Computed values

| Crystal | Space group | System | Functional | Remark | Result | experiment |
|---|---|---|---|---|---|---|
| Zn2SSe | I-42d | - | MACE-MPA-0 (machine-learned potential) | - | arithmetic mean of the Voigt and Reuss shear moduli 28.77 GPa; isotropic Young's modulus in the Voigt–Reuss–Hill (VRH) scheme 74.89 GPa; elastic stiffness coefficient c11 85.00 GPa; elastic stiffness coefficient c12 51.58 GPa; elastic stiffness coefficient c13 51.87 GPa; elastic stiffness coefficient c33 85.99 GPa | - |
| (101)-oriented SnCoTi4 surface | P4/mcc | film 4.0 angstroms in thickness | DFT (LDA) | - | electronic density of states near the Fermi level (within about 0.2 eV) 1.558 states/eV per atom | - |
| (001)-oriented NbGdO4 surface | I4_1/a | film 11.0 angstroms in thickness | N12 | - | highest spin magnetic moment among all atomic sites 6.751 μ_B | - |
| (100)-oriented In2PtSc surface | I4/mmm | film 6.7 angstroms in thickness | r2SCAN+SOC | doubtful: it includes the strain energy of another functional's geometry | E_surf 1.0 J m-2 | - |
| HgSn3SbAs | P21/m | (100) surface, 8.7 Å film | PBEsol+D3(BJ) | - | E_vac − E_F 4.2 eV | - |
| Ti2ZrMoTe8 | P2/m | sheet, 1 layer | r2SCAN+rVV10 | not the ground state | E_vac − E_F 5.0 eV | - |
| (100)-oriented ZnAg2Ca3 surface | Cmmm | film 12.8 angstroms in thickness | rev-vdW-DF2 | - | electronic density of states near the Fermi level (within about 0.2 eV) 0.826 states/eV per atom | - |
| (010)-oriented NiPt6Co2 surface | Fmmm | film 16.8 angstroms in thickness | r2SCAN+rVV10 | - | E_vac − E_F 5.4 eV | - |
| Pd8Nb | I4/mmm | - | PBEsol+DMFT | - | highest long-lived on-site d-electron moment in the paramagnetic (PM) phase 0.066 μ_B; largest instantaneous d-shell magnetic moment 1.734 μ_B; quasiparticle mass enhancement 1.100 | - |
| PtSnS3Se | Cm | P_Se (next to 3 Sn), 1 out of 6 | r2SCAN+D3(BJ) | - | substitutional energy 2.0 eV | - |
| (010)-oriented ZnCdO2 surface | Pna2_1 | film 13.7 angstroms in thickness | hybrid DFT (HSE06) | - | EA 4.6 eV | - |
| (11-20)-oriented Ti2Zr2CN3 surface | R3m | film 7.8 angstroms in thickness | DFT (PBEsol) | - | electronic density of states near the Fermi level (within about 0.2 eV) 0.409 states/eV per atom | - |
| Sn3Y6N2 | I4/mmm | - | DFT (r2SCAN) | - | atomic volume 25 Å³/atom | - |
| Sr2LaMn2O7 | I4/mmm | neutral O vacancy (site 1 of 3), 48-atom cell, from the pure elements | r2SCAN+rVV10 | doubtful | energy of formation 4.0 eV | - |
| ZrS2Br2 | C2/m | two-dimensional crystal, 2-layer stack | HSE06+D3 | - | average nearest-neighbor distance 2.417 angstrom; z_max − z_min of the atomic positions 10.68 angstrom; average interlayer spacing 6.735 angstrom | - |
| BaSiF6 | Fm-3m | (110) surface, 9.0 Å film | r2SCAN-L | - | EA 1.9 eV | - |
| AuPt3La2Si4 | P-4m2 | neutral Pt_Si (site 1 of 3), calculated in a cell of 30 atoms | DFT (r2SCAN) | - | electronic density of states near the Fermi level (within about 0.4 eV) 0.465 states/eV per atom | - |
| (001)-oriented Ag5Pt7 surface | C2/m | film 6.9 angstroms in thickness | hybrid DFT (HSE06) | doubtful: it includes the strain energy of another functional's geometry | E_surf 1.3 J m-2 | - |
| Cu2PdSc8 | C2/m | - | DFT (PBEsol) | - | electronic density of states near the Fermi level (within about 0.4 eV) 0.984 states/eV per atom | - |
| MoAlGe | Fmm2 | - | DFT (r2SCAN) | - | atomic volume 15 Å³/atom | - |
| BaInGa2Ge | C2 | Si substituting for Ge, 1 in 5 | DFT (r2SCAN) | - | electronic density of states near the Fermi level (within about 0.4 eV) 0.304 states/eV per atom | - |
| ScRh4Ga3 | R-3m | - | DFT (PBEsol) | without LO-TO splitting | highest optical phonon frequency at Γ 270 cm-1 | - |
| SnAg5Pd6 | P2/m | neutral Pd_Ag (next to 4 Ag and 8 Pd), calculated in a cell of 24 atoms | optPBE-vdW | - | electronic density of states near the Fermi level (within about 0.4 eV) 0.386 states/eV per atom | - |
| GaS | I4/mcm | - | DFT (LDA) | - | atomic volume 19 Å³/atom | GaS (P63/mmc): volume 21.57 Å³/atom (diffraction) |